Computed values

Within DFT (PBE), ordered PbZr0.5Ti0.5O3 (P4mm) is found to have a theoretical density of 7.529 g/cm3, an average nearest-neighbor distance ⟨dNN⟩ of 2.042 angstrom, a cell length a of 5.660 angstrom, a lattice constant c of 4.471 angstrom and a min. NN distance for Pb of 2.528 angstrom.
ordered Ga0.5Al0.5P0.375As0.625 (Pm) (+1.6% uniaxial strain along [010], other dimensions held) was studied in DFT (PBEsol), where its average nearest-neighbor distance ⟨dNN⟩ equals 2.408 angstrom, its minimum first-shell coordination distance d_min of P equals 2.372 angstrom and its maximum distance from P to its first-shell neighbors equals 2.409 angstrom.
Au3In3N2As2 (P4mm) was studied in DFT (PBE), where its V/N equals 21 Å3/atom.
the tin zinc sulfide Sn7ZnS8 (Cm) was studied in rev-vdW-DF2, where its calculated E_gap equals 0.6 eV.
V5Mn5Si6 (P31m) was studied in DFT (PBE) (remark: not the ground state), where its V/N equals 12 Å3/atom.
Within DFT (PBEsol), the potassium platinum carbide K2PtC2 (P-3m1) (remark: without LO-TO splitting) is found to have a maximum zone-center phonon frequency (no LO-TO splitting) of 1811 1/cm. Experimentally, K2PtC2 (P-3m1) has a highest zone-centre phonon of 1840 cm⁻¹ (powder, Raman).
the hafnium palladium sulfide HfPdS4 (P2/m) was studied in rVV10, where its V/N equals 21 Å3/atom.
Within DFT (PBEsol), the magnesium cadmium zinc selenide MgCdZnSe3 (P3m1) is found to have an electron band mass of 0.09 m_e.
lithium niobite (P63/mmc) (+1% biaxial strain in the (11-20) plane) was studied in PET-OMat-S (machine-learned potential), where its V/N equals 10 Å3/atom. Measurements on unstrained LiNbO2 (P63/mmc) find a volume of 9.66 Å³/atom (diffraction).
Within DFT (PBEsol), spinel nickel thioindate is found to have a V/N of 20 Å3/atom.
Within HSE06 hybrid DFT, Na6Se2O8FCl (Fm-3m) (on the lattice of Na6S2O8FCl) is found to have a calculated lowest direct bandgap of 6.104 eV.
Within PBEsol+SOC, BaMg4La intermetallic (F-43m) is found to have an electronic DOS in a window of about ±0.2 eV centered on the Fermi energy of 0.917 states/eV per atom.
Zn3Al2Ge3N8 (Cmm2) (+2.25% biaxial strain in the (001) plane, other dimensions held) was studied in DFT-LDA, where its calculated E_gap equals 0.0 eV.
BaSnGe2O7 (Imma) was studied in DFT (PBE), where its calculated E_gap equals 1.0 eV.
α-tin(II) oxide (P4/nmm) was studied in rev-vdW-DF2, where its bulk modulus B equals 39 GPa. In experiments on it, the bulk modulus is 35 GPa.
the titanium vanadium oxide TiVO4 (I-4m2) was studied in DFT (PBE), where its net magnetization equals 0.2 μ_B/atom.